First-principles data

Measurements on Mn (I-43m) find a volume of 12.20 Å³/atom (diffraction). Mn [Im$\bar{3}$m, #229] was studied in PBE (remark: not the ground state), where its cell volume per atom equals 11.0 Å³/atom.
Within SevenNet-l3i5 (machine-learned potential), Mg$_{2}$CdZnO$_{4}$ [P4mm, #99] is found to have a cell volume per atom of 11.1 Å³/atom.
AgNaSe [Pnma, #62] was studied in PET-OMat-S (machine-learned potential), where its cell volume per atom equals 22.0 Å³/atom.
SiGa [I$\bar{4}$m2, #119] was studied in PBEsol, where its formation enthalpy equals 0.20 eV atom⁻¹.
TiSi$_{7}$C$_{8}$ [P3m1, #156] ((0001) plane strained biaxially by -4.5%, remaining dimensions unchanged) was studied in PET-OMat-S (machine-learned potential), where its E$_{strain}$ equals 81.58 meV per atom and its half-trace of the in-plane stress tensor (compression negative) equals -29.54 GPa.
Within Tersoff (force field), GeSi$_{2}$ [P$\bar{3}$m1, #164] (biaxially strained by -1.2% in the (0001) plane) is found to have a cell volume per atom of 20.5 Å³/atom.
W$_{2}$Mo$_{2}$SeS$_{7}$ [Cm, #8] was studied in rev-vdW-DF2 (remark: doubtful: it includes the strain energy of another functional's geometry), where its formation enthalpy equals -0.94 eV atom⁻¹.
Experimentally, unstrained PbTiO3 (P4mm) has a volume of 12.68 Å³/atom (298 K, diffraction). tetragonal PbTiO$_{3}$ [P4mm, #99] (biaxially strained by +1.5% in the (001) plane) was studied in PET-OMat-S (machine-learned potential) (remark: doubtful: it relaxed to a cell whose proportions differ from the given one's by over 8%), where its cell volume per atom equals 13.9 Å³/atom.
Within r²SCAN+D3(BJ), AlB$_{7}$N$_{8}$ [P$\bar{6}$m2, #187] (external pressure of 2 GPa) is found to have a length of lattice vector a of 2.597 Å, a lattice parameter c of 25.57 Å, a mass per unit volume of 2.387 g/cm^3, a mean nearest-neighbour distance of 1.499 Å, a minimum distance from Al to its nearest neighbors of 1.499 Å and a distance from Al to its farthest first-shell neighbor of 1.499 Å.
CrMoC$_{2}$ [R$\bar{3}$m, #166] was studied in PET-OMat-S (machine-learned potential), where its cell volume per atom equals 9.5 Å³/atom.
CdSnO$_{3}$ [Cm, #8] was studied in mBJ (remark: doubtful), where its direction-averaged hole mass m$_{h}$ (harmonic mean) equals 3.972 m₀.
Within PBEsol, HfSn$_{2}$O$_{6}$ [I4/mmm, #139] is found to have a length of lattice vector a of 3.585 Å, a lattice parameter c of 15.21 Å, a mass per unit volume of 8.701 g/cm^3 and a mean nearest-neighbour distance of 2.192 Å.
La$_{4}$O$_{3}$Te$_{3}$ [P2/m, #10] was studied in MACE-MPA-0 (machine-learned potential), where its cell volume per atom equals 25.7 Å³/atom.
NbW$_{2}$MoSi$_{8}$ [Cmmm, #65] (biaxially strained by +1.5% in the (100) plane) was studied in PBEsol (remark: doubtful: the average over energy may be far from the value at the Fermi level itself, and can even change the other way), where its density of electronic states g(E) within roughly 0.4 eV on either side of the Fermi level equals 0.243 states/eV per atom.
CoNiSi4 [P4/mmm] (at 1.5 GPa) was studied in PBEsol, where its cell volume per atom equals 12.5 Å³/atom.
Experimentally, unstrained SnS2 (CdI2 type, P-3m1) has a smallest direct gap of 2.88 eV (single crystal, forbidden direct transitions, optical absorption). Within GW (G0W0 from PBE), 2H-SnS$_{2}$ [P$\bar{3}$m1, #164] (-2% [11$\bar{2}$0] uniaxial strain) is found to have a computed smallest valence-to-conduction band gap at the same k-point of 2.564 eV.
Within MACE-MPA-0 (machine-learned potential), InAlSeTe$_{2}$ [R3m, #160] (remark: doubtful: it includes the strain energy of another functional's geometry) is found to have a formation enthalpy of -0.39 eV atom⁻¹.
A nanosheet of ordered GaSe$_{0.5}$S$_{0.5}$ was studied in WC (remark: doubtful), where its CBM depth below vacuum equals 3.88 eV.
In$_{2}$GeSiO$_{7}$ [Cm, #8] (biaxially strained by -1% in the (010) plane) was studied in PBEsol (remark: doubtful), where its direction-averaged hole mass m$_{h}$ (harmonic mean) equals 2.147 m₀.
TiGeO$_{4}$ [Cmmm, #65] was studied in TASK, where its computed smallest valence-to-conduction band gap at the same k-point equals 2.155 eV.
Sn$_{5}$SiGe$_{6}$ [P31m, #157] (sheared by +3% between the [1$\bar{1}$00] and [11$\bar{2}$0] axes) was studied in HSE06 (remark: doubtful: the step to a band edge, which was taken from another method's bands, may not hold here), where its computed E$_{g}$ equals 0.00 eV.
Experimentally, Al0.5Ga1.5O3 (alloy, monoclinic beta, C2/m) has a band gap of 5.15 eV (film, XPS energy loss onset). Ga3AlO6 [Cm] (+2% uniaxial strain along [001], other dimensions held) was studied in PBE+D3(BJ), where its computed smallest valence-to-conduction band gap at the same k-point equals 2.676 eV.
PbGeCTe [P3m1] was studied in r²SCAN+rVV10, where its density of electronic states g(E) within roughly 0.2 eV on either side of the Fermi level equals 0.224 states/eV per atom and its avg. Fermi velocity v$_{F}$ equals 13.06 10⁵ m/s.
In experiments on unstrained GeS (Pnma), the band gap is 1.8 eV (300 K). Within LDA, GeS [R3m] (+0.75% biaxial strain in the (0001) plane) is found to have a computed E$_{g}$ of 0.21 eV.